non-SCC DFTB (tight binding) predicts that coesite (SiO2) (C2/c) (-4.5% biaxial strain in the (001) plane, other dimensions held) has a min. optical phonon freq. at Γ (imag. as negative) of 86.31 1/cm.

DFT (PBEsol) predicts that Zr$_2$GeO$_6$ (I4/mmm) has a mean atomic volume of 10.3 Å³/atom.

rev-vdW-DF2 gives SnPbO$_2$ (Cmc2$_1$) (+4.5% biaxial strain in the (001) plane, other dimensions held) a directionally averaged hole effective mass (harmonic mean) of 1.679 mₑ, a strain energy per atom of 20.86 meV atom⁻¹ and an avg. in-plane stress (+ = tension) of 3.915 GPa.

DFT (PBEsol) gives Sr$_3$Ti$_2$SnO$_9$ (P4/mmm) (+2.4% uniaxial strain along [100]) a CBM effective mass of 0.63 mₑ.

DFT (PBEsol) gives L12 MgAg$_3$ a second-order elastic constant C$_{44}$ of 51.23 GPa, a Hill-averaged Poisson ratio of 0.346, a longitudinal wave velocity of the polycrystalline aggregate of 4.043 km/s, an aggregate shear-wave velocity V$_S$ of 1.961 km/s and a Debye temperature derived from elastic moduli of 255.3 K.

DFT (PBE) predicts that La2Co3 (Cmce) (+2% biaxial strain in the (001) plane) has a lattice parameter a of 4.864 angstrom, a cell parameter along the b axis of 10.52 angstrom, a c lattice constant of 7.525 angstrom, a mass per unit volume of 7.842 g cm⁻³, a nearest-neighbor distance averaged over all atoms of 2.611 angstrom and a d$_{min}$(Co–first shell) of 2.432 angstrom. When La2Co3 (Cmce) is measured, a = 4.853, b = 10.35, c = 7.801 Å (diffraction, on the paper's own axes).

PBE+D3(BJ) gives In$_2$SbBi (P4mm) (-1.2% biaxial strain in the (110) plane) a (110) out-of-plane strain of 1.097 %.

PBEsol+U predicts that LaAgTi2O6 (P4/mmm) (+2.4% biaxial strain in the (001) plane) has a mean atomic volume of 12.2 Å³/atom.

DFT (PBEsol) predicts that a sheet of ZrSeTe has a nearest-neighbor distance averaged over all atoms of 2.735 angstrom, a separation of the outermost nuclei along the surface normal of 3.390 angstrom, a lattice parameter a of 3.797 angstrom and a mean distance between the zirconium site and the 6 closest atoms of 2.776 angstrom.

AM05 gives CSi$_2$ (C2/m) a density of electronic states g(E) within roughly 0.4 eV on either side of the Fermi level of 0.292 states/eV per atom.

PET-MAD-S 1.6 (machine-learned potential) predicts that MgO (Fm-3m) (-1.6% biaxial strain in the (001) plane) has a mean atomic volume of 9.1 Å³/atom. In experiments on unstrained MgO (Fm-3m), the volume is 9.35 Å³/atom (300 K, diffraction).

r2SCAN+D3(BJ) gives Al$_2$GaP$_3$ (Cc) (+3% biaxial strain in the (001) plane) a mean atomic volume of 21.2 Å³/atom.

DFT (PBE) predicts that In$_2$AlN$_3$ (P-3m1) (at 8 GPa) has a calculated energy band gap of 1.24 eV.

PET-OMAD-S (machine-learned potential) predicts that TaWMo$_6$ (Pm) (-0.5% biaxial strain in the (001) plane) has a strain energy per atom of 0.895 meV atom⁻¹ and an avg. in-plane stress (+ = tension) of -1.806 GPa.

r2SCAN meta-GGA gives ordered Ta$_{0.5}$Nb$_{0.5}$C (P-6) a density of electronic states g(E) within roughly 0.4 eV on either side of the Fermi level of 0.468 states/eV per atom.

GFN1-xTB (tight binding) predicts that copper(I) bromide (Pa-3) has a mean atomic volume of 22.3 Å³/atom. As measured, CuBr (F-43m) has a volume of 23.03 Å³/atom (diffraction).

TASK predicts that calcium fluoride (Fm-3m) (-0.5% uniaxial strain along [001]) has a calculated energy band gap of 10.23 eV. Measurements on unstrained CaF2 (fluorite, Fm-3m) find a band gap of 12.0 eV.

PET-OMat-S (machine-learned potential) predicts that GaAl$_2$BBi$_4$ (P3m1) has a mean atomic volume of 30.5 Å³/atom.

Stillinger-Weber (force field) predicts that ordered ZnS$_{0.75}$Te$_{0.25}$ (P3m1) has a mean atomic volume of 22.2 Å³/atom.

r2SCAN meta-GGA predicts that Sr2HfZrO6 (P4/mmm) (at 5 GPa) has a CBM effective mass of 0.50 mₑ.

GFN1-xTB (tight binding) gives AlB$_5$N$_4$As$_2$ (P3m1) a mean atomic volume of 11.0 Å³/atom.

revPBE gives PbMgSeTe (R3m) a formation energy of -0.70 eV per atom.

DFT (PBEsol) predicts that ordered Ge$_{0.125}$Si$_{0.875}$ (Amm2) (+0.5% uniaxial strain along [001]) has a lattice parameter a of 3.866 angstrom, a cell parameter along the b axis of 7.724 angstrom, a c lattice constant of 10.98 angstrom, a mass per unit volume of 2.728 g cm⁻³, a nearest-neighbor distance averaged over all atoms of 2.361 angstrom and a d$_{min}$(Ge–first shell) of 2.389 angstrom.

GFN1-xTB (tight binding) predicts that h-boron nitride (P6$_3$/mmc) (+3% uniaxial strain along [1-100]) has a mean atomic volume of 9.4 Å³/atom. As measured, unstrained BN (P63/mmc) has a volume of 9.04 Å³/atom (diffraction).